Calculated properties

2H-elemental silicon by HSE06@PBE → computed band gap E_g 1.0 eV; vs observed: optical gap 1.2 eV (4H, single crystal)
Li3SbO4 (Pmn21) by DFT (PBE) → enthalpy of formation -1.8 eV/atom
TaNbMo2C2 (P3m1), P3m1 ordering, 40% unlike pairs by DFT (PBEsol) → computed band gap E_g 0.0 eV
lithium aluminum ditelluride (R3m) by DFT (PBE) → mean atomic volume 31 Å3/atom
AuZn3 (Pm-3m) by PBE+D3(BJ) → mean atomic volume 15 Å3/atom; vs observed: AuZn3 (Pm-3n): volume 15.43 Å³/atom (diffraction)
lutecium (P63/mmc), uniaxial strain ∥ [0001]: -1.5% by DFT (PBE) → mean transverse strain ε_trans 0.261 %
FeCoB (Fmmm) by DFT (PBE) → net spin moment 1.0 μB per atom
Ga2SeS (R3m) by PBE+D3(BJ) → mean atomic volume 23 Å3/atom
BaPbO3 (Imma), started as C2/m by AM05 (remark: doubtful: it includes the strain energy of another functional's geometry) → enthalpy of formation -1.7 eV/atom
SbI3 (P63), -3.6% uniaxial strain along [11-20] by DFT-LDA (remark: doubtful) → electron effective mass m* 0.48 m_e
AlB5N6 (Amm2), at 3 GPa by LAK → electron effective mass m* 0.56 m_e
PbCdS2 (I4/mcm) by PW91 (remark: doubtful: the gap is so narrow that the bands may be crossed or inverted) → computed band gap E_g 0.1 eV
TlGaSSe (P-6m2), uniaxial strain ∥ [1-100]: -2% by PET-OMAD-S+D3(BJ) (machine-learned potential) → mean atomic volume 24 Å3/atom
SnZr2CGe2 (I-4m2), -1.5% biaxial strain in the (001) plane by DFT (PBEsol) → mean atomic volume 23 Å3/atom
zinc aluminate spinel (Fd-3m) by DFT (PBE) (remark: doubtful) → harmonic mean of the directional hole effective masses 0.879 m_e
TaWAl10 (P312), uniaxial strain ∥ [11-20]: -2.4% by r2SCAN meta-GGA → computed band gap E_g 0.0 eV